DFT results

When tetragonal Li2CaI4 (P-42m) is calculated with PET-OMAD-S (machine-learned potential) (remark: without LO-TO splitting), the highest zone-center phonon is 296 cm-1. When orthorhombic Fe3PtB4 (Imm2) (in the Fe3NiB4 lattice) is calculated with PBEsol, the mean distance to the nearest neighbour is 1.919 Å and the mean distance from the Pt site to its 7 nearest neighbours is 2.204 Å. We ran r2SCAN on orthorhombic BaCaHf2O6 (Pmm2) and found that its calculated smallest direct gap is 4.505 eV. When H3TeCCl3 (P21/c) (+2% uniaxial strain along [010]) is calculated with rev-vdW-DF2, the volume is 18.7 Å³/atom. In experiments on unstrained H3TeCCl3 (P21/c), the volume is 18.84 Å³/atom (diffraction). When TiSi (Cmmm) is calculated with PET-OMAD-S (machine-learned potential), the lowest optical phonon at the zone centre (negative if imaginary) is 182.5 cm⁻¹. When rhombohedral ScGaO3 (R-3) (38% unlike-species pairs, R-3 ordering) is calculated with MACE-MPA-0 (machine-learned potential), the formation energy is -2.81 eV/atom. When orthorhombic La3TiAl2O9 (Cmmm) is calculated with r2SCAN, the formation energy is -3.61 eV/atom. We ran PBEsol on trigonal W2MoO9 (P-3m1) (+2.4% biaxial strain in (11-20), no Poisson relaxation) and found that its energy relative to the unstrained cell is 23.02 meV/atom and its mean in-plane stress, positive in tension is 10.98 GPa.